orthorhombic Sb₂S₃ by r2SCAN+D3(BJ) => formation energy from the elements -0.39 eV/atom; vs lab value: formation enthalpy -157.7 kJ/mol, or -0.3269 eV/atom (298 K)
Mn-Co-Pt-Au compound MnCoPtAu (Pmmm, no. 47) by AM05 (remark: not the ground state; doubtful: it includes the strain energy of another functional's geometry) => formation energy from the elements 0.04 eV/atom
Ge2PtS2Te (P3m1) by rev-vdW-DF2 => formation energy from the elements -0.18 eV/atom
ordered K₃AuI₀.₅Br₁.₅ (C2, no. 5) by DFT-r2SCAN => formation energy from the elements -1.41 eV/atom
RbZnP (rubidium zinc phosphide) (P6₃/mmc, no. 194) by DFT-r2SCAN => formation energy from the elements -0.55 eV/atom
ZnGePAs (R3m) by DFT (LDA) => formation energy from the elements -0.14 eV/atom
ordered Ba₀.₅Sr₀.₅ZnSi₀.₇₅Ge₀.₂₅ (I4mm, no. 107) by GAM => formation energy from the elements -0.07 eV/atom
Ag₂TeBr₄I₂ (I4/m, no. 87) by DFT-PBEsol => formation energy from the elements -0.33 eV/atom
Pt₂SO (Fmmm, no. 69) by AM05 (remark: doubtful: it includes the strain energy of another functional's geometry) => formation energy from the elements -0.27 eV/atom
famatinite (Cu₃SbS₄) by DFT-PBEsol => formation energy from the elements -0.27 eV/atom; vs lab value: formation enthalpy -248 kJ/mol (powder, 298 K, EMF)
Sr2Sc2O2S3 (C2/m) by MACE-MPA-0+D3(BJ) (machine-learned potential) => formation energy from the elements -2.69 eV/atom
Pt3In (P63/mmc) by DFT-r2SCAN => formation energy from the elements -0.38 eV/atom
V-Nb-In compound VNb₆In (Pm-3, no. 200) by DFT-HSE06 (remark: doubtful: it includes the strain energy of another functional's geometry) => formation energy from the elements -0.03 eV/atom
AgLiSn₂Br₆ (silver lithium tin bromide) (R3, no. 146) by DFT-r2SCAN => formation energy from the elements -1.03 eV/atom
Pb4SnS3Se2 (Imm2) by DFT-HSE06 => formation energy from the elements -0.53 eV/atom
Hf-Sn compound Hf₂Sn (I4/mcm, no. 140) by DFT-PBEsol => formation energy from the elements -0.35 eV/atom
MgBeSn₂P₄ (magnesium beryllium tin phosphide) (I-4, no. 82) by DFT-r2SCAN => formation energy from the elements -0.33 eV/atom
Sr3Lu2O5Te (P4/mmm) by SevenNet-l3i5 (machine-learned potential) => formation energy from the elements -2.93 eV/atom
Nb3VC2N2 (Pmm2) by DFT-HSE06 (remark: doubtful: it includes the strain energy of another functional's geometry) => formation energy from the elements -0.83 eV/atom
In-Au-Cu-Sn compound InAuCu₂Sn₈ (I4/mmm, no. 139) by N12 => formation energy from the elements -0.01 eV/atom
ordered In₂SnTe₀.₅S₀.₅ (I-4, no. 82) by WC (remark: doubtful: it includes the strain energy of another functional's geometry) => formation energy from the elements -0.13 eV/atom
Pd₅Ge (palladium germanide) (C2/m, no. 12) by DFT (LDA) (remark: doubtful: it includes the strain energy of another functional's geometry) => formation energy from the elements -0.26 eV/atom
PbMg₄S₃Se₂ (C2/m, no. 12) by PET-OMAD-S (machine-learned potential) => formation energy from the elements -1.18 eV/atom
SbTe₂Se₃ (Pm, no. 6) by PET-OMAD-S (machine-learned potential) => formation energy from the elements -0.09 eV/atom
Ba-Sr-Cu-Ga compound BaSrCuGa (R3m, no. 160) by PET-MAD-S 1.6 (machine-learned potential) => formation energy from the elements -0.29 eV/atom
V-Sn compound V₂Sn (I4/mmm, no. 139) by DFT-PBEsol => formation energy from the elements -0.13 eV/atom
BaSrCaF₆ (barium strontium calcium fluoride) (Imm2, no. 44) by DFT (LDA) (remark: doubtful: it includes the strain energy of another functional's geometry) => formation energy from the elements -4.12 eV/atom
Ge₄S₅O₃ (P1, no. 1) by DFT-HSE06 => formation energy from the elements -0.77 eV/atom
ordered In₀.₆Al₀.₄As (Imm2, no. 44) by PET-MAD-S 1.6+D3(BJ) (machine-learned potential) => formation energy from the elements -0.45 eV/atom
CdHg4SeTe4 (R3m) by SOGGA11 => formation energy from the elements -0.33 eV/atom
half-Heusler NaZnSb (F-43m) by DFT-r2SCAN => formation energy from the elements -0.37 eV/atom
CaY2InN (P4/mmm) by rSCAN => formation energy from the elements -1.14 eV/atom